Computed values

[r2SCAN] Eu2UO5 (europium uranium oxide) in C2/c: magnetisation μ0M = 1.31 T, spin polarization at the Fermi level = 100 %
[r2SCAN] intermetallic TiNbFe4 in F-43m: main component Vzz of the EFG tensor at Ti = 0.00 ×10²¹ V/m², main component Vzz of the EFG tensor at Nb = 0.00 ×10²¹ V/m², main component Vzz of the EFG tensor at Fe = -5.29 ×10²¹ V/m², Fe-site field-gradient asymmetry parameter = 0.00
[r2SCAN] Fe2Zn3 in I4/mmm: compression modulus = 124 GPa
[r2SCAN] CaLa7 in Fm-3m: Fermi-level DOS projected onto Ca 3d orbitals (per eV per Ca atom) = 0.20, Fermi-level DOS projected onto La 5d orbitals (per eV per La atom) = 0.96, Fermi-level DOS projected onto La 4f orbitals (per eV per La atom) = 0.098
[r2SCAN] intermetallic BaAuZn2 in R3m: reflectance (λ = 450 nm) = 37 %, reflectance (λ = 550 nm) = 62 %, reflectance (λ = 633 nm) = 64 %, reflectance (λ = 650 nm) = 64 %
[r2SCAN] NiPt2 in Pnma: minimum nickel–platinum bond distance d_min = 2.58 angstrom
[r2SCAN] intermetallic Sr3In2 in C2/c: C_abs/V of a small sphere in water (400–700 nm) = 33 μm²/μm³, C_abs/V of a small sphere in water (700–1350 nm) = 6.5 μm²/μm³
[r2SCAN] Rb2SrSnO4 (rubidium strontium tin oxide) in I-4: splitting of the top two valence bands = 0.00 eV
[r2SCAN+rVV10] C3H8N10O4 in P-1: V/N = 9.1 A^3/atom [experimental value: volume = 9.96 Å³/atom (163 K, diffraction)]
[r2SCAN] Cs3BeF5 (cesium beryllium fluoride) in I4/mcm: splitting of the top two valence bands = 0.00 eV
[r2SCAN] SrFeCoP2 (strontium iron cobalt phosphide) in I-4m2: formation energy from the elements = -0.80 eV/atom
[r2SCAN] NiPtP in P21/m: absorptive part of the interband relative permittivity at 3 eV = 15, absorptive part of the interband relative permittivity at 5 eV = 8.2
[r2SCAN] intermetallic Y4PdGa3 in Pmm2: stiffness matrix element C44 = 43.8 GPa, stiffness matrix element C55 = 23.8 GPa, stiffness matrix element C66 = 61.7 GPa
[r2SCAN+U] BiCrF5 (bismuth chromium fluoride) in C2/c: F 2p orbital occupancy per atom = 5.6, normalized first moment of the occupied F 2p projected density of states about the VBM = -5.84 eV
[r2SCAN] Pd2Pt2Cu in Immm: Fermi-level DOS projected onto Pd 4d orbitals (per eV per Pd atom) = 1.36, Fermi-level DOS projected onto Pt 5d orbitals (per eV per Pt atom) = 1.35, Fermi-level DOS projected onto Cu 3d orbitals (per eV per Cu atom) = 0.45
[r2SCAN+rVV10] K5NaI6 (potassium sodium iodide) in C2/m: formation energy from the elements = -1.65 eV/atom
[r2SCAN] SnTaS2 in P-6m2: CIE L* = 70, CIELAB a* = 7, b* value = 5, C*ab = 9
[r2SCAN+rVV10] C10H9N3O2 in P21: conduction-band density-of-states effective mass = 4.6 m_e, effective density of states for electrons at T = 300 K = 2.5e+20 cm^-3, CB1–CB2 separation = 0.00 eV, effective mass (holes) = 4.6 m_e, valence band DOS mass = 12 m_e, effective density of states at the valence band edge at 300 K = 1e+21 cm^-3
[r2SCAN] Ca3In2N4 (calcium indium nitride) in C2/c: hole effective mass at 7° from [101] = 0.42 m_e, hole effective mass at 26° from [10−1] = 1.4 m_e, effective hole mass parallel to b = 1.6 m_e
[r2SCAN] Ba5Pt2Ge (barium platinum germanide) in I4/mcm: hydrostatic bulk modulus = 29.4 GPa
[r2SCAN] intermetallic Ta2W in Cmcm: reflectance (λ = 450 nm) = 49 %, reflectance (λ = 550 nm) = 51 %, reflectance (λ = 633 nm) = 53 %, reflectance (λ = 650 nm) = 54 %
[r2SCAN+rVV10] C8H12CuN6O6 in P-1: electron effective mass in a direction tilted 8 degrees from the a axis = 15 m_e, electron effective mass at 18° from [01−1] = 42 m_e
[r2SCAN+U] CoCr2Ti3P6O24 in P1: magnetisation μ0M = 0.29 T
[r2SCAN shifted to the HSE06 gap + spin-orbit coupling] CdZnTe2 in P3m1: calculated optical absorption onset relative to Eg = 0.17 eV, energy at which direct absorption first reaches 10 per micrometre = 2.98 eV, 589 nm absorption coefficient due to k-conserving transitions = 2.9 per μm, ideal solar cell efficiency for a 0.5 μm thick absorber with direct absorption only = 26.4 %